First-principles data

formula & symmetry & system & functional & remark & result & measured \\
\hline
MgFeF4 & Cmmm & (010) surface, 6.8 Å film & MACE-MPA-0 (machine-learned potential) & - & surface energy 0.53 J/m² & - \\
hexagonal Gd2O3 & P-3m1 & (0001) surface, 5.8 Å film & PBEsol & - & electron affinity 2.92 eV & Gd2O3 (Ia-3): electron affinity = 2.5 eV \\
1T-TiSe$_2$ & P$\bar{3}$m1, #164 & two-dimensional crystal, 3-layer slab & PBE+rVV10L & - & density of states within about 0.2 eV of the Fermi level 0.297 states/eV per atom & - \\
tetragonal MnGaGe & P4/nmm, #129 & (001) surface plane, 11.7 Å thick & PBE & - & work function 4.72 eV & - \\
rhombohedral Y$_2$O$_3$ & R$\bar{3}$c, #167 & (0001) surface plane, 7.6 Å thick & HSE06 & - & calculated band gap 3.76 eV & bulk Y2O3 (Ia-3): band gap = 5.6 eV (approximate value) \\
potassium lutetium tetrafluoride & #166 & neutral K-on-Lu antisite defect (K$_{\mathrm{Lu}}$), 24-atom supercell, referenced to the pure elements & PET-OMat-S+D3(BJ) (machine-learned potential) & - & formation energy 12.33 eV & - \\
tetragonal BaZnAsF & P4/nmm, #129 & (100) surface plane, 4.2 Å thick & GLLB-SC & - & calculated band gap 2.11 eV & - \\
hexagonal MoRu & P$\bar{6}$m2, #187 & (11$\bar{2}$0) surface plane, 5.5 Å thick & optB88-vdW & doubtful: it includes the strain energy of another functional's geometry & surface energy 2.85 J/m² & - \\
CuBiOTe & P4/nmm & Pt substituting for Cu, 1 in 8 & PBEsol & - & lattice constant a 3.977 Å; lattice constant c 9.687 Å; mean distance from the doped site to its 8 nearest neighbours 2.731 Å; change in volume per atom 0.566 % & - \\
alpha-CsCl & Pm$\bar{3}$m, #221 & neutral oxygen interstitial defect, 32-site supercell & PBEsol & - & largest shift of a host atom 0.490 Å & - \\
NbMoCN & P3m1 & P substituting for C, 1 in 9 & PBEsol & - & lattice constant a 2.924 Å; lattice constant c 5.790 Å; mean distance from the doped site to its 6 nearest neighbours 2.347 Å; change in volume per atom 2.237 % & - \\
HfZrO4 & Pc & (010) surface, 15.9 Å film & PBE0@PBE & - & calculated smallest direct gap 6.411 eV & - \\
monoclinic BeZnSTe & Cm, #8 & (010) surface plane, 3.9 Å thick & HSE06@PBE & - & electron affinity 2.48 eV & - \\
Ca3Rh4Sn13 & Pm-3n & Pb substituting for Sn (12-fold site), 1 in 26 & PBEsol & - & density of states within about 0.4 eV of the Fermi level 0.408 states/eV per atom & - \\
tetragonal ordered ZnSe$_{0.25}$Te$_{0.75}$ & P$\bar{4}$m2, #115 & neutral selenium-site vacancy, 32-site supercell & PBEsol & - & mean outward shift of the defect site's first shell of neighbours 0.004 Å; largest shift of a host atom 0.766 Å & - \\
Sn2GeSi & P3m1 & neutral Si-on-Sn antisite (next to 3 Ge and 1 Si), 32-atom cell & PBEsol+D3(BJ) & - & density of states within about 0.4 eV of the Fermi level 0.160 states/eV per atom & - \\
cubic TaTi & Pm$\bar{3}$m, #221 & (110) surface plane, 4.6 Å thick & PBE & - & work function 4.19 eV & - \\
orthorhombic Cs$_2$ZrPAs & Immm, #71 & (010) surface plane, 8.0 Å thick & RPBE & - & work function 2.36 eV & - \\
monoclinic MoReS$_2$Te$_2$ & Cm, #8 & - & PBE+D3(BJ) & - & formation energy -0.37 eV per atom & - \\
monoclinic ordered Zr$_{0.5}$Ti$_{0.5}$Si$_2$ & P2$_1$/m, #11 & - & PET-MAD-S 1.6 (machine-learned potential) & - & formation energy -0.59 eV per atom & - \\
orthorhombic Fe$_2$PtNi & Cmmm, #65 & neutral iron-site vacancy, 32-site supercell, all Δμ = 0 relative to the elemental phases & MACE-MPA-0 (machine-learned potential) & - & formation energy 1.44 eV & - \\
SnSb2Te4 & R-3m & sheet, 1 layer & optB88-vdW & - & ionization energy 5.13 eV & - \\
NaCl-type InTe & - & - & r2SCAN+SOC & - & volume 30.3 Å³ per atom & volume = 29.22 Å³/atom (diffraction) \\
WMoS2Se2 & Pm & - & LDA & doubtful & electron effective mass 0.60 electron masses & - \\